Calculations on the monoclinic LaTaO$_{4}$ (1 1 0) surface (space group C2/m) (film thickness 7.7 Å) with PBEsol yield a mean distance to the nearest neighbour of 1.975 Å, a distance between the film's outermost nuclei of 6.698 Å and a shortest distance between two atoms of 1.846 Å.
Calculations on the rhombohedral In$_{4}$GaAs$_{2}$Sb$_{3}$ (11$\bar{2}$0) surface (space group R3m) (film thickness 6.8 Å) with PET-OMat-S (machine-learned potential) yield a surface energy of 0.35 J/m².
Calculations on the (100) surface of Ni2CuSn (space group Ama2) (6.4 Å film) with PBE yield a density of states within about 0.2 eV of the Fermi level of 0.716 states/eV per atom.
Calculations on Zn substituting for Si in LaAlSi (space group I41md) (1 in 10) with MACE-MPA-0 (machine-learned potential) yield a substitution energy of 0.62 eV.
Calculations on the orthorhombic SrCaSn (0 1 0) surface (space group Pnma) (film thickness 7.7 Å) with PBE (remark: doubtful: it includes the strain energy of another functional's geometry) yield a surface energy of 0.71 J/m².
Calculations on the monoclinic HfZrO$_{4}$ (0 1 0) surface (space group Pc) (film thickness 15.7 Å) with revTPSS yield an electron affinity of 3.33 eV.
Calculations on the γ-LiAlO$_{2}$ (0 0 1) surface (film thickness 7.8 Å) with revTPSS yield a theoretical smallest direct gap of 3.959 eV.
With r2SCAN, we obtain for N substituting for O (site 1 of 6) in orthorhombic Ti$_{5}$VO$_{10}$ (space group Amm2) (with 10% nitrogen) a density of states within about 0.4 eV of the Fermi level of 0.338 states/eV per atom, a spin polarisation near the Fermi level of 44.23 %, a net spin moment of the cell of 3.088 μB and a largest spin moment on one atom of 1.665 μB.
With HSE06@PBE, we obtain for the (100) surface of LiSiNO (space group Pca21) (10.4 Å film) a theoretical band gap of 5.10 eV.
With PBEsol, we obtain for the tetragonal TiCu (1 1 0) surface (space group P4/mmm) (film thickness 7.4 Å) a density of states within about 0.2 eV of the Fermi level of 1.495 states/eV per atom.
Calculations on a (10$\bar{1}$0) slab of AlAs (~14 Å thick, outermost As replaced by Sb) with PBEsol yield an electron affinity of 3.84 eV.
Calculations on monoclinic WMo (space group P2$_{1}$/m) with r2SCAN yield a density of states within about 0.2 eV of the Fermi level of 0.459 states/eV per atom and a mean Fermi velocity of 7.959 10⁵ m/s.
In experiments on SnS2 (P-3m1), the formation enthalpy is -167 kJ/mol, or -0.577 eV/atom (298 K). Calculations on 1T-SnS$_{2}$ with PET-OMat-S (machine-learned potential) (remark: doubtful: it includes the strain energy of another functional's geometry) yield an energy of formation of -0.37 eV per atom.
With r2SCAN+rVV10, we obtain for Sc2Se2Te (space group R3m) a theoretical band gap of 0.54 eV.
Calculations on a neutral Si antisite on the Ge site (next to 4 Ge) in orthorhombic Ge$_{2}$Si (space group Pmn2$_{1}$) (24-atom supercell, Ge-rich conditions) with LDA (remark: doubtful: it includes the strain energy of another functional's geometry) yield a defect formation energy of -0.04 eV.
Calculations on a 2D slab of rhombohedral CdCl$_{2}$ (space group R$\bar{3}$m) (1 ML) with PET-OMAD-S+D3(BJ) (machine-learned potential) yield an energy of formation of -1.10 eV per atom.
Calculations on a 2D slab of Ga$_{8}$TeSe$_{3}$S$_{4}$ with LDA (remark: doubtful) yield an ionization potential of 6.08 eV.
Calculations on a neutral Li antisite on the Ga site in trigonal LiGaS$_{2}$ (space group P3m1) (36-atom supercell) with PBE (remark: doubtful) yield a net spin moment of the cell of 0.500 μB and a largest spin moment on one atom of 0.235 μB.
Calculations on a neutral Al monovacancy (site 1 of 3) in hexagonal WAl$_{5}$ (space group P6$_{3}$22) (48-atom supercell, W-rich conditions) with r2SCAN+rVV10 (remark: doubtful: it includes the strain energy of another functional's geometry) yield a defect formation energy of 1.74 eV.
With HSE03, we obtain for HfSSe (space group P-3m1) a theoretical band gap of 1.07 eV.
Calculations on a 2D slab of CdCl2-type NiCl$_{2}$ (space group R$\bar{3}$m) (1 ML) with LDA yield an ionization potential of 6.29 eV.
Calculations on orthorhombic NaLiAu$_{2}$Ge$_{2}$ (space group Imm2) with r2SCAN yield a density of states within about 0.4 eV of the Fermi level of 0.251 states/eV per atom.
Calculations on the rhombohedral BaGeF$_{6}$ (11$\bar{2}$0) surface (space group R$\bar{3}$m) (film thickness 3.7 Å) with PBE+D3 yield an ionization potential of 8.70 eV.
As measured, LiIO3 (P63) has an electronic permittivity of 3.61 (in the basal plane, measured optical dielectric tensor), a refractive index of 1.883 (hexagonal, at 633 nm) and a size of the birefringence of 0.15 (α, single crystal, approximate, no - ne). With PBE, we obtain for hexagonal LiIO$_{3}$ a mean electronic relative permittivity of 3.639, a long-wavelength refractive index (mean over directions) of 1.908 and a birefringence (extraordinary less ordinary index) of -0.141.